Computed values

formula & space group & case & method & remark & calculated E$_{g}$ (direct) [eV] & expt. \\
\hline
CaAsP$_{2}$ & P$\bar{1}$, no. 2 & - & r2SCAN & doubtful: the gap is so narrow that the bands may be crossed or inverted & 0.035 & - \\
monoclinic zinc diarsenide & - & (001) face, 11.7 Å slab & HSE12 & - & 0.936 & bulk ZnAs2 (P21/c): band gap 0.98 eV (300 K, exciton line in transmission plus binding energy) \\
Ga$_{3}$Al$_{2}$As$_{4}$Sb & Cm, no. 8 & (010) face, 8.2 Å slab & LDA & - & 1.201 & - \\
AgCuAl$_{2}$Te$_{4}$ (silver copper aluminum telluride) & I$\bar{4}$2m, no. 121 & - & N12 & - & 0.647 & - \\